{"compound": "CuMgP", "space_group": "F4̄3m, No. 216", "method": "r2SCAN", "cell volume per atom [Å³ per atom]": 15.4}
{"compound": "AuCaTl", "space_group": "Cmcm, No. 63", "method": "r2SCAN", "cell volume per atom [Å³ per atom]": 25.5}
{"compound": "C₆Cr₂₂Mo", "space_group": "Fm3̄m, No. 225", "method": "r2SCAN", "cell volume per atom [Å³ per atom]": 10.6}
{"compound": "zinc-blende indium monoantimonide", "space_group": "F4̄3m, No. 216", "method": "r2SCAN+rVV10", "cell volume per atom [Å³ per atom]": 34.6, "expt.": "volume = 33.85 Å³/atom (diffraction)"}
{"compound": "In₅O₁₄Sc₃Ta", "space_group": "P321, No. 150", "method": "PBEsol", "cell volume per atom [Å³ per atom]": 13.0}
{"compound": "C₅MoTi₄", "space_group": "R3̄m, No. 166", "method": "r2SCAN", "cell volume per atom [Å³ per atom]": 10.2}
{"compound": "BCoEr", "space_group": "P4/nmm, No. 129", "method": "r2SCAN", "cell volume per atom [Å³ per atom]": 15.2}
{"compound": "Cu₂FeI₄", "space_group": "I4̄2m, No. 121", "method": "r2SCAN+U", "cell volume per atom [Å³ per atom]": 32.2}
{"compound": "AcSi", "space_group": "Pnma, No. 62", "method": "r2SCAN", "cell volume per atom [Å³ per atom]": 28.8}
{"compound": "MnZnGe", "space_group": "Cmcm", "method": "r2SCAN", "cell volume per atom [Å³ per atom]": 15.4}
{"compound": "NaCl-type lanthanum monoxide", "method": "r2SCAN", "cell volume per atom [Å³ per atom]": 17.1}
{"compound": "hexagonal GeMnNi", "space_group": "P6₃/mmc, No. 194", "method": "r2SCAN", "cell volume per atom [Å³ per atom]": 13.1}